Al2 O3 in No. 36, +3% biaxial strain in the (001) plane
functional: rigid-ion Morse (force field)
volume: 12.4 Å^3/atom
expt.: unstrained Al2 O3 (R-3c): volume 8.47 Å³/atom (300 K, diffraction)